{"formula": "Y4SiSe3", "sg": "I4/mmm", "xc": "DFT-PBEsol", "density of states within about 0.2 eV of the Fermi level [states/eV per atom]": 0.335}
{"formula": "La2Cu2PbSn", "sg": "P-6m2", "xc": "PET-OMAD-S (machine-learned potential)", "formation energy [eV per atom]": -0.5}
{"formula": "Cr4NiGaC2", "sg": "P-6m2", "xc": "PET-OMat-S (machine-learned potential)", "volume [Å³ per atom]": 11}
{"formula": "Y2STeH2", "sg": "P-3m1", "xc": "SevenNet-l3i5 (machine-learned potential)", "shear modulus (Hill average) [GPa]": 45.79, "Young's modulus (Hill average) [GPa]": 116.6, "elastic constant C11 [GPa]": 159.6, "elastic constant C12 [GPa]": 63.86, "elastic constant C13 [GPa]": 51.17, "elastic constant C33 [GPa]": 126.9}
{"formula": "MnP-type PdGe", "sg": "Pnma", "case": "at 2.5 GPa", "experiment": "PdGe (Pnma): a = 5.782, b = 3.481, c = 6.259 Å (on the paper's own axes)", "xc": "DFT-r2SCAN", "lattice constant a [Å]": 5.719, "lattice constant b [Å]": 3.560, "lattice constant c [Å]": 6.235, "density [g/cm³]": 9.369, "mean distance to the nearest neighbour [Å]": 2.483, "shortest distance from Pd to its first shell of neighbours [Å]": 2.483}
{"formula": "Mg2Fe3In", "sg": "R-3m", "xc": "DFT-PBEsol", "net magnetic moment [μB per atom]": 1.1}
{"formula": "W3Hf2Ta3C8", "sg": "P2/m", "xc": "DFT-r2SCAN", "lowest optical phonon at the zone centre (negative if imaginary) [cm⁻¹]": -117.5}
{"formula": "Ni2CuZn", "sg": "Fm-3m", "case": "on the lattice of Ni2CuSn", "xc": "DFT (LDA)", "net magnetic moment [μB per atom]": 0.0}
{"formula": "LuHI2", "sg": "P63/mmc", "xc": "PET-OMat-S+D3(BJ) (machine-learned potential)", "formation energy [eV per atom]": -1.4}
{"formula": "Fe2PtNi5", "sg": "Cmmm", "xc": "DFT-PBEsol", "volume [Å³ per atom]": 11}
{"formula": "Hf2ZrVN4", "sg": "Pmmm", "case": "at 3 GPa", "xc": "DFT-r2SCAN", "volume [Å³ per atom]": 11}
{"formula": "Ti2Al3Co3", "sg": "R-3m", "xc": "DFT-PBEsol", "elastic constant C44 [GPa]": 81.36, "Poisson's ratio (Hill average)": 0.254, "longitudinal speed of sound in a polycrystal [km/s]": 7.034, "transverse speed of sound in a polycrystal [km/s]": 4.040, "elastic Debye temperature [K]": 568.1}
{"formula": "TiSn2PtSe8", "sg": "P2/m", "xc": "vdW-DF2", "shear modulus (Hill average) [GPa]": 12.45, "Young's modulus (Hill average) [GPa]": 32.52, "Poisson's ratio (Hill average)": 0.305}
{"formula": "K2CuC2O6", "sg": "Fdd2", "case": "at 3 GPa", "experiment": "K2CuC2O6 (Fdd2) at ambient pressure: volume = 14.11 Å³/atom (diffraction)", "xc": "DFT-PBEsol", "volume [Å³ per atom]": 13}
{"formula": "Rb2PbF2I4", "sg": "I4/mmm", "xc": "DFT-HSE06", "computed band gap [eV]": 1.3}
{"formula": "WFeRu6", "sg": "P4/mmm", "xc": "DFT-r2SCAN", "remark": "not the ground state", "density of states within about 0.4 eV of the Fermi level [states/eV per atom]": 1.102, "largest spin moment on one atom [μB]": 2.941}